Formula	Space group	Method	Remark	Mean atomic volume [Å³ per atom]	measured
Zn₂SiGeP₄	I4̄	DFT-HSE06	-	19.6	-
magnesium metasilicate post-perovskite	Cmcm	DFT-r2SCAN	-	8.1	MgSiO3 (Pbca): volume = 10.41 Å³/atom (diffraction)
Ba2Ca7Se3Te6	Cm	DFT-HSE06	-	32.7	-
HgMgSi₂As₄	Ama2	DFT-r2SCAN	-	24.0	-
BiTi₄Sb₃	R3	DFT-r2SCAN	-	20.1	-
ZnPt₂Ge₂	P3̄m1	PET-OMAD-S (machine-learned potential)	-	16.6	-
HgCd₂Te₃	Cmc2₁	DFT-r2SCAN	-	35.4	-
Cu₄Co₁₀VTa	Cmmm	DFT-PBEsol	doubtful	11.0	-